Computed values

layered LiRhO$_2$ by DFT-PBEsol -> density 6.322 g/cm³, mean distance to the nearest neighbour 2.079 Å, lattice constant a 3.046 Å, lattice constant c 13.91 Å, mean distance from the Rh site to its 6 nearest neighbours 2.050 Å; vs experiment: a = 3.018, c = 14.2 Å (powder)
CaNiO$_2$ (space group #166) by MACE-MPA-0 (machine-learned potential) (remark: without LO-TO splitting) -> highest zone-center phonon frequency 517 cm-1
WTiSi$_2$ (space group #166) by DFT (r2SCAN) (remark: doubtful: it includes the strain energy of another functional's geometry) -> formation energy 0.02 eV/atom
Cu$_2$CdSnO$_4$ (space group #164), at 15 GPa by DFT-PBEsol -> lattice constant a 3.196 Å, lattice constant c 11.51 Å, density 6.884 g/cm³, mean distance to the nearest neighbour 1.853 Å, shortest distance from Cu to its first shell of neighbours 1.720 Å, longest distance from Cu to its first shell of neighbours 1.820 Å
Nb$_3$CrC$_2$ (space group #8) by DFT-PBEsol -> volume 12.8 Å³/atom
Sn7ZnO8 (space group Cm) by HSE06@PBE -> calculated band gap 1.17 eV
MgCdCl4, sheet by HSE06@PBE -> calculated smallest direct gap 5.539 eV
TiN (space group #225), using the HfN cell parameters by DFT (LDA) -> density of states within about 0.2 eV of the Fermi level 0.541 states/eV per atom, mean Fermi velocity 5.815 10⁵ m/s